Calculated properties

Formula & Space group & Case & Functional & Refractive index at λ = 589 nm from the Bethe–Salpeter equation & measured \\
\hline
SrInF$_5$ (strontium indium fluoride) & P$\bar{1}$, no. 2 & - & G0W0+BSE & 1.451 & - \\
BaZnBO$_3$F & P$\bar{6}$, no. 174 & (11$\bar{2}$0) biaxial strain, ε$_∥$ = +3%, ε$_⊥$ = 0 & HSE06+BSE & 1.793 & - \\
Sr$_3$MgO$_4$ (strontium magnesium oxide) & Cmmm, no. 65 & - & HSE06+BSE & 2.067 & - \\
BN & F$\bar{4}$3m, no. 216 & uniaxially strained by -1% along [111] & HSE06+BSE & 2.240 & unstrained BN (zinc blende, F-43m): refractive index 2.1 (300 K, infrared) \\
C$_4$S$_6$ & P2$_1$/c, no. 14 & - & G0W0+BSE & 2.453 & - \\
ordered Sr$_{0.5}$Ba$_{0.5}$O & I4$_1$/amd, no. 141 & - & HSE06+BSE & 1.999 & - \\
zinc-blende AlN & - & uniaxially strained by +0.75% along [111] & G0W0+BSE & 2.201 & unstrained AlN (phase not stated): refractive index 2.2 (visible light) \\
ordered NaAl$_{0.5}$Ga$_{0.5}$S$_2$ & I$\bar{4}$, no. 82 & - & G0W0+BSE & 2.212 & - \\
CaSnO$_3$ (calcium tin oxide) & Imma, no. 74 & - & HSE06+BSE & 2.022 & - \\
Ga2AlN3 & I-4m2 & -1.5% biaxial strain in the (110) plane & HSE06+BSE & 2.348 & - \\
GaAl$_2$N$_3$ (gallium aluminum nitride) & Cmc2$_1$, no. 36 & - & HSE06+BSE & 2.220 & GaAl2N3 (alloy, P63mc): refractive index 2.176 (film, in the basal plane, prism coupling at 632.8 nm) \\
YAlO$_3$ (yttrium aluminum oxide) & R$\bar{3}$c, no. 167 & (0001) biaxial strain, ε$_∥$ = +2.4%, ε$_⊥$ = 0 & HSE06+BSE & 2.087 & unstrained YAlO3 (Pnma): refractive index 1.95 (single crystal, at 370 nm, Ce-activated) \\